How well do first-principles methods describe C6H4CdNO5P (P21/c)?

Volume
- calculated, r²SCAN+rVV10: 10.79 Å³/atom
- experiment: 10.92 Å³/atom (293 K, diffraction)